Formula, Space group, Functional, Result, lab value
orthorhombic calcium stannate, -, r2SCANh, lattice parameter a 5.665 Å; b 7.872 Å; c-axis lattice parameter 5.499 Å, "a = 5.681, b = 7.906, c = 5.532 Å (diffraction, on the paper's own axes)"
stannite-type copper cobalt tin sulfide, -, rVV10, lattice parameter a 5.448 Å; c-axis lattice parameter 10.777 Å, a = 5.396 Å (tetragonal)
triclinic Ba6Al4(B6O13)(B6O14)(BO3)2, P-1, MS2, lattice parameter a 7.018 Å; b 13.927 Å; c-axis lattice parameter 14.728 Å; α 86.70 deg; crystallographic angle β 88.99 deg; lattice angle γ 83.64 deg, -
AlB2-type lutetium diboride, -, SCAN, lattice parameter a 3.219 Å; c-axis lattice parameter 3.692 Å, "a = 3.239, c = 3.694 Å (hexagonal AlB2 type, powder XRD)"
Cd2SnO4, Pbam, r2SCANh, lattice parameter a 5.567 Å; b 9.907 Å; c-axis lattice parameter 3.189 Å, "a = 5.546, b = 9.888, c = 3.193 Å (diffraction, on the paper's own axes)"
tetragonal NaYTe4O10, P4_2/nbc, optB86b-vdW, lattice parameter a 8.943 Å; c-axis lattice parameter 13.469 Å, "a = 8.934, c = 13.485 Å (298 K, diffraction)"
anduoite (ruthenium diarsenide), -, HSE06, lattice parameter a 5.409 Å; b 6.177 Å; c-axis lattice parameter 2.966 Å, "a = 5.428, b = 6.183, c = 2.969 Å (diffraction, on the paper's own axes)"
chalcopyrite lithium indium telluride, I-42d, GGA-PBEsol, lattice parameter a 6.419 Å; c-axis lattice parameter 12.582 Å, "a = 6.398, c = 12.46 Å (chalcopyrite)"
tetragonal CsAuBr3 perovskite, -, optB88-vdW, lattice parameter a 7.751 Å; c-axis lattice parameter 11.367 Å, "a = 7.787 Å (tetragonal distorted perovskite, single crystal, 298 K, single-crystal X-ray diffraction)"
cubic SiI4 (silicon tetraiodide), Pa-3, HSE06, lattice parameter a 13.120 Å, "a = 11.99 Å (cubic, X-ray diffraction)"
LaAu2Ge2, I4/mmm, vdW-DF-cx, lattice parameter a 4.427 Å; c-axis lattice parameter 10.438 Å, "a = 4.422, c = 10.45 Å (ThCr2Si2-type tetragonal, 300 K, powder XRD)"
TaCl4, C2/m, HSEsol, lattice parameter a 12.455 Å; b 6.710 Å; c-axis lattice parameter 8.555 Å; crystallographic angle β 131.10 deg, "a = 11.898, b = 6.775, c = 8.145 Å (diffraction cell quoted from ICSD 402406, on the paper's own axes)"
alpha-WB, I41/amd, AM05, lattice parameter a 3.115 Å; c-axis lattice parameter 16.822 Å, "a = 3.11, c = 16.92 Å (tetragonal)"
β-sodium disulfide, P6_3/mmc, MS2, lattice parameter a 4.439 Å; c-axis lattice parameter 10.199 Å, "a = 4.494, c = 10.228 Å (X-ray rotation and powder photographs)"
chalcopyrite ZnGeP2, I-42d, r2SCAN-L, lattice parameter a 5.457 Å; c-axis lattice parameter 10.743 Å, "a = 5.46, c = 10.75 Å (CuFeS2 type)"
MgIn2S4, Imma, GGA-PBEsol, lattice parameter a 7.623 Å; b 7.545 Å; c-axis lattice parameter 10.684 Å, -